Simulation summary

formula	space group	system	theory	remark	result	measured
rutile ZnF$_{2}$	-	-	r2SCANh	of the electrons alone, at long wavelengths	refraction index 1.53; double refraction 0.0311	refractive index 1.497 (rutile, single crystal)
CdIn2S4	Fd-3m	on the r2SCAN structure	LAK	-	calculated E$_{g}$ 2.27 eV	band gap 2.2 eV (single crystal, 0 K, electrical measurements)
inverse spinel Fe$_{2}$MgO$_{4}$	Imma	-	optB86b-vdW	-	m$_{spin}$(Fe) 3.40 μ_B	Fe2MgO4 (spinel, Fd-3m): ordered moment 2.48 μB (for Fe, Fe3+ on octahedral B site, 14 mol% Mg on A sites, neutron diffraction)
chloropyromorphite (Pb$_{5}$P$_{3}$O$_{12}$Cl)	-	-	HSE06 hybrid DFT	of the electrons alone, at long wavelengths	refraction index 1.96; double refraction 0.00581	refractive index 2.058 (pyromorphite, at 589 nm), size of the birefringence 0.011 (pyromorphite, at 589 nm)